Calculated properties

Crystal; Space group; Theory; Volume [Å³/atom]; expt.
CsBrF₂; P6₃/mmc; r2SCAN meta-GGA; 31; -
niobium(V) oxide; Pmmn; r2SCAN meta-GGA; 14; Nb2O5 (C2/c): volume = 11.91 Å³/atom (diffraction)